1. Li2NaRbO2 in Pmn2_1: GGA-PBEsol lattice constant a 3.438 Å, lattice constant b 6.105 Å, lattice constant c 8.974 Å, density 2.721 g/cm³, mean distance to the nearest neighbour 2.102 Å, shortest distance from Na to its first shell of neighbours 2.258 Å
2. tetrataenite (FeNi), [001] axis strained uniaxially by -0.75%: WC density of states within about 0.2 eV of the Fermi level 0.653 states/eV per atom, mean Fermi velocity 4.538 10⁵ m/s, spin polarisation near the Fermi level -41.94 %, largest spin moment on one atom 2.609 μB [lab value: unstrained FeNi (alloy, Fm-3m): ordered moment 2.6 μB (for Fe, neutron diffuse scattering)]
3. MgNaKF4 in I4mm, ε_biax = -2.4% in the (001) plane: SevenNet-l3i5 (machine-learned potential) energy relative to the unstrained cell 5.739 meV/atom, mean in-plane stress, positive in tension -2.811 GPa
4. RuSi in P6_3/mmc, hexagonal wurtzite as starting point: DFT-LDA formation energy 0.03 eV/atom [lab value: RuSi (phase not stated): formation enthalpy -15.9 kcal/mol (298 K)]
5. NbNaS2 in P6_3/mmc: GGA-PBE shear modulus (Hill average) 49.16 GPa, Young's modulus (Hill average) 121.7 GPa, elastic constant C11 161.6 GPa, elastic constant C12 48.88 GPa, elastic constant C13 35.55 GPa
6. CsCl-type AgLi, [110] axis strained uniaxially by +2%: GGA-PBEsol calculated band gap 0.00 eV
7. Si3GeC2 in Cc, ε_biax = +1.2% in the (001) plane: r²SCAN longest distance from Si to its first shell of neighbours 2.048 Å, strain normal to the (001) plane -0.269 %
8. AlCr8Ta3 in P3m1: GGA-PBE formation energy -0.10 eV/atom
9. Pt2Fe3Re3 in Amm2: GGA-PBEsol volume 13.2 Å³/atom
10. MoHfLi2O6 in R3: CHGNet 0.3.0 (machine-learned potential) volume 11.8 Å³/atom
11. SnHfSe4 in P-4m2: GGA-PBEsol lattice constant a 4.553 Å, lattice constant c 7.036 Å, density 6.981 g/cm³, mean distance to the nearest neighbour 2.647 Å, shortest distance from Hf to its first shell of neighbours 2.594 Å, longest distance from Hf to its first shell of neighbours 2.594 Å
12. Ir3Co3Al2 in P-6m2: DFT-LDA calculated band gap 0.00 eV